PBEsol run on T′-phase lanthanum copper oxide, +1.5% [100] uniaxial strain, lateral dimensions fixed finished: mean distance to the nearest neighbour = 2.201 Å, shortest distance from Cu to its first shell of neighbours = 1.981 Å, longest distance from Cu to its first shell of neighbours = 2.010 Å
PBE run on niobium(IV) selenide (NbSe2), 2D slab, in-plane strain: +1%, biaxial finished: lowest optical phonon at the zone centre (negative if imaginary) = 122.1 cm⁻¹
PBEsol run on BaCuF4 (space group No. 36) finished: volume = 14.0 Å³ per atom [experimental value: volume = 14.46 Å³/atom (diffraction)]
PBEsol run on In3ScN4 (space group No. 156) finished: volume = 15.1 Å³ per atom
PET-MAD-S 1.6 (machine-learned potential) run on TaW2Mo3 (space group No. 6) finished: bulk modulus = 195 GPa
SevenNet-0 (machine-learned potential) run on PbSn3Ge4 (space group No. 38) finished: lowest optical phonon at the zone centre (negative if imaginary) = 29.10 cm⁻¹
r²SCAN run on MgAlCH (space group No. 123), uniaxially strained by +1.5% along [110] finished: density of states within about 0.2 eV of the Fermi level = 0.068 states/eV per atom, energy relative to the unstrained cell = 0.951 meV/atom, uniaxial stress, positive in tension = 2.074 GPa
PBE run on Ni2ZrTiO6 (space group R3) finished: lattice constant a = 5.218 Å, lattice constant c = 13.85 Å, density = 5.375 g/cm³, mean distance to the nearest neighbour = 1.981 Å